First-principles data

Formula	Symmetry	Theory	Remark	Result	experiment
Sc2CO	P63/mmc	r2SCAN	-	average volume per atom 12.2 A^3/atom	-
alpha-uranium(VI) oxide	P-3m1, #164	r2SCAN+D4	-	average volume per atom 12.7 A^3/atom	UO3 (Pm-3m): volume = 18.06 Å³/atom (diffraction)
Nb2CsHO5	Pna21, #33	PBE0	-	calculated minimum direct energy gap 4.34 eV; density 4.65 g cm⁻³	-
calcium zinc arsenide (CaZnAs4)	F222, #22	r2SCAN	-	E_f -0.47 eV per atom	-
Tl2Te2Se	Pnma, #62	r2SCAN	-	high-frequency dielectric constant 13.07; lowest zone-center optical phonon frequency 17 cm⁻¹; ω_max(Γ) with LO–TO splitting 200 cm⁻¹	-
BaSiN2	Cmce, #64	LDA, of the electrons alone, at long wavelengths	-	refractive index 2.323; n_max − n_min 0.063	-
bismuth telluroiodide	P3m1, #156	HSE06 with spin-orbit coupling	-	single-axis share of the spin texture at the conduction band minimum in HSE06 50 %; conduction-band-edge spin splitting calculated with HSE06 380 meV; bandgap calculated using HSE06 with SOC 0.24 eV; proportion of spin along one axis at the top of the valence band (HSE06 functional) 50 %; HSE06 spin-splitting energy ΔE at the VBM 282 meV; CBM Rashba splitting coefficient calculated with HSE06 4.22 eV Å	band gap = 0.38 eV
yttrium scandium sulfide (YScS3)	Pnma, #62	r2SCAN	-	off-diagonal share of κ_lat at room temperature with the r2SCAN meta-GGA 16 %; average frequency-normalised phonon broadening at room temperature at the r2SCAN level 2.3 %; r2SCAN-BTE phonon thermal conductivity at room temperature, maximised over all directions 2.33 W m-1 K-1; cutoff MFP giving half of the total lattice thermal conductivity at room temperature by the BTE with the r2SCAN meta-GGA 8.0 nm; mean κ_lat at room temperature with no phonon–isotope scattering (r2SCAN phonon BTE) 2.16 W m-1 K-1; Γ_4ph/Γ_total of heat-carrying phonons at room temperature (r2SCAN, BTE) 16 %	-
HgBi2Po2Te2	R-3m	optB88-vdW	-	calculated bandgap 0.00 eV	-
D4 silver antimony telluride	-	r2SCAN+rVV10	-	magnetic moment 0.00 Bohr magnetons per atom	-
CsAlSiS4	C2	r2SCAN+rVV10	without LO-TO splitting	highest Γ-point phonon frequency 581 cm⁻¹	-
copper mercury zirconium selenide (Cu2HgZrSe4)	I-42m, #121	r2SCAN	-	average volume per atom 24.6 A^3/atom	-